Calculated properties

## Ba3P [No. 193], under an applied pressure of 2 GPa
r2SCAN results
unit-cell parameter a: 7.539 Å
lattice constant c: 7.812 Å
theoretical density: 3.825 g/cm3
nearest-neighbor distance averaged over all atoms: 3.085 Å
minimum first-shell coordination distance d_min of Ba: 3.085 Å
longest Ba–X distance (X = first-shell neighbor): 3.085 Å

## Fe5Pt3 [No. 65]
PBE results
net magnetic moment μ: 1.87 μ_B/atom

## RuO4 [No. 15], under an applied pressure of 2 GPa
rev-vdW-DF2 results
remark: doubtful
mh* (harmonic average over directions): 2.094 m₀

## Cu3Au-type MnPt3
SevenNet-0 (machine-learned potential) results
V/N: 15.2 Å³ per atom
lab value: volume 14.80 Å³/atom (diffraction)

## GeBiGa3Te7 [No. 156]
r2SCAN+rVV10 results
ΔEf: -0.18 eV/atom

## RuCo2NiSi8 [No. 160], (0001)-plane biaxial strain: +0.75%
PBE results
εzz (z normal to the (0001) plane): -0.577 %

## SnSiO4 [No. 5], -0.8% [010] uniaxial strain
PBEsol results
strain energy Es: 0.178 meV per atom
axial stress under uniaxial loading (tensile positive): -0.253 GPa

## B2 TiRu [Pm-3m], at 2 GPa
r2SCAN results
density of states within about 0.2 eV of the Fermi energy: 0.233 states/eV per atom
mean Fermi velocity ⟨vF⟩: 7.042 10⁵ m/s

## TiSn3Se8 [No. 12], (100)-plane biaxial strain: -1%
r2SCAN+D3(BJ) results
longest Sn–X distance (X = first-shell neighbor): 2.729 Å
εzz (z normal to the (100) plane): 1.260 %

## AuCuO [No. 67]
MACE-MPA-0 (machine-learned potential) results
remark: doubtful: it relaxed to a cell whose proportions differ from the given one's by over 8%
V/N: 15.4 Å³ per atom

## Ba2ZrRuO6 [No. 123]
AM05 results
remark: not the ground state; doubtful
net magnetic moment μ: 0.00 μ_B/atom

## orthorhombic Ni4B3, (010)-plane biaxial strain: -0.8%
PET-OMAD-S (machine-learned potential) results
strain energy Es: 0.908 meV per atom
mean in-plane stress (negative in compression): -2.394 GPa

## Al2PAs [No. 5]
PBE results
V/N: 22.1 Å³ per atom

## Zn4SSe2Te [No. 156], +2.4% biaxial strain in (0001), no Poisson relaxation
HSE06@PBE results
computed bandgap: 1.16 eV

## RuFeNiSi6 [No. 44]
RPBE results
V/N: 14.0 Å³ per atom

## LaMn2Li3 [No. 191]
MACE-MPA-0 (machine-learned potential) results
remark: not the ground state
arithmetic mean of the Voigt and Reuss shear moduli: 16.57 GPa
Young's modulus (Voigt–Reuss–Hill average): 42.91 GPa
c11: 46.72 GPa
c12: 29.98 GPa
c13: 18.34 GPa
c33: 93.43 GPa

## TaMoPt2Se8 [No. 187], +1.6% [1-100] uniaxial strain
r2SCAN+rVV10 results
density of states within about 0.4 eV of the Fermi energy: 0.518 states/eV per atom
strain energy Es: 1.789 meV per atom
axial stress under uniaxial loading (tensile positive): 1.648 GPa

## MgPbZnS3 [No. 156]
mBJ results
me*: 0.40 m₀

## Sr3Pt2O7 [No. 12]
MACE-MPA-0 (machine-learned potential) results
V/N: 14.0 Å³ per atom

## Ba2LaNbO6 [No. 12]
PBEsol results
V/N: 15.9 Å³ per atom
lab value: volume 16.10 Å³/atom (diffraction)

## Sr2Co5Cd5 [No. 187], fixed Sr2Pt5Cd5 cell
PBE results
remark: doubtful
density of states within about 0.4 eV of the Fermi energy: 0.919 states/eV per atom

## Lu2ScGa9 [No. 164]
PBE results
ΔEf: -0.47 eV/atom

## CsCl-type RuSi
MACE-MPA-0 (machine-learned potential) results
arithmetic mean of the Voigt and Reuss shear moduli: 119.2 GPa
Young's modulus (Voigt–Reuss–Hill average): 316.7 GPa
c11: 548.8 GPa
c12: 188.2 GPa
c44: 89.78 GPa
isotropic Poisson ratio (VRH): 0.329

## Li8TiO6 [R-3]
PBEsol results
static dielectric constant ε0: 16.0